{"formula": "Mg4Nb2O9", "sg": "P-3c1, No. 165", "xc": "hybrid DFT (HSE06)", "V/N [Å3/atom]": 10.7, "observed": "volume 10.79 Å³/atom (diffraction)"}
{"formula": "BaHgS2", "sg": "Pmc2_1, No. 26", "xc": "RPBE", "V/N [Å3/atom]": 30.6, "observed": "volume 27.86 Å³/atom (296 K, diffraction)"}
{"formula": "cuprostibite (dicopper antimonide)", "xc": "LAK", "V/N [Å3/atom]": 17.2, "observed": "volume 16.28 Å³/atom (diffraction)"}
{"formula": "cubic lanthanum sesquioxide", "sg": "Ia-3, No. 206", "xc": "revTPSS", "V/N [Å3/atom]": 18.4, "observed": "volume 18.62 Å³/atom (diffraction)"}
{"formula": "chalcopyrite manganese germanium diarsenide", "xc": "HSEsol", "V/N [Å3/atom]": 23.2}
{"formula": "BaHo2CuO5", "sg": "Pnma, No. 62", "xc": "DFT-PBEsol", "V/N [Å3/atom]": 13.2, "observed": "volume 13.67 Å³/atom (diffraction)"}
{"formula": "pyrite-type PtSb2", "sg": "Pa-3", "xc": "MS2", "V/N [Å3/atom]": 22.5, "observed": "volume 22.28 Å³/atom (diffraction)"}
{"formula": "rock-salt stannous telluride", "sg": "Fm-3m, No. 225", "xc": "SCAN", "V/N [Å3/atom]": 31.9, "observed": "volume 31.55 Å³/atom (diffraction)"}
{"formula": "K4Nb2S11", "sg": "Pca2_1, No. 29", "xc": "DFT (LDA)", "V/N [Å3/atom]": 23.7, "observed": "volume 25.87 Å³/atom (293 K, diffraction)"}
{"formula": "tetragonal thallium indium selenide", "xc": "DFT (r2SCAN)", "V/N [Å3/atom]": 28.8, "observed": "volume 27.90 Å³/atom (diffraction)"}
{"formula": "RbCoF3", "sg": "Pm-3m", "xc": "AM05", "V/N [Å3/atom]": 13.8}
{"formula": "K2Mo2O7", "sg": "P-1", "xc": "DFT (r2SCAN)", "V/N [Å3/atom]": 16.0, "observed": "volume 15.79 Å³/atom (diffraction)"}
{"formula": "K3CdB5O10", "sg": "P2_1/c, No. 14", "xc": "RPBE", "remark": "it relaxed far from the starting structure", "V/N [Å3/atom]": 15.9, "observed": "volume 13.75 Å³/atom (296 K, diffraction)"}
{"formula": "Pd3Pb", "sg": "Pm-3m", "xc": "HSEsol", "V/N [Å3/atom]": 16.2, "observed": "volume 16.16 Å³/atom (diffraction)"}
{"formula": "cubic rubidium tetrahydridoborate", "sg": "F-43m, No. 216", "xc": "r2SCAN+D4", "V/N [Å3/atom]": 13.7}
{"formula": "alpha-elemental gadolinium", "xc": "DFT-PBE", "V/N [Å3/atom]": 32.9, "observed": "volume 33.10 Å³/atom (diffraction)"}
{"formula": "Ca2Ge", "sg": "Pnma", "xc": "MS2", "V/N [Å3/atom]": 27.7, "observed": "Ca2Ge (P63mc): volume 31.39 Å³/atom (diffraction)"}
{"formula": "C40 vanadium disilicide", "xc": "DFT (r2SCAN)", "V/N [Å3/atom]": 12.5, "observed": "volume 12.82 Å³/atom (diffraction)"}
{"formula": "V5Si3 (pentavanadium trisilicide)", "sg": "I4/mcm, No. 140", "xc": "PET-OMat (a learned potential that was trained on PBE), at its own relaxed structure and not DFT's", "V/N [Å3/atom]": 13.1, "observed": "volume 13.21 Å³/atom (diffraction)"}
{"formula": "KH", "sg": "Fm-3m", "xc": "BEEF-vdW", "V/N [Å3/atom]": 23.8, "observed": "volume 23.15 Å³/atom (diffraction)"}
{"formula": "α-PdSn2", "xc": "BEEF-vdW", "V/N [Å3/atom]": 23.2, "observed": "volume 21.37 Å³/atom (diffraction)"}
{"formula": "alpha-TiPd", "xc": "BLYP", "V/N [Å3/atom]": 16.4, "observed": "TiPd (Pm-3m): volume 16.08 Å³/atom (diffraction)"}
{"formula": "V2AlC MAX phase", "sg": "P63/mmc", "xc": "PBEsol, at 300 K with vibrations, on the crystal relaxed again in that", "V/N [Å3/atom]": 11.8}
{"formula": "Y2C electride", "sg": "R-3m", "xc": "vdW-DF3-opt2", "V/N [Å3/atom]": 22.4, "observed": "volume 22.71 Å³/atom (diffraction)"}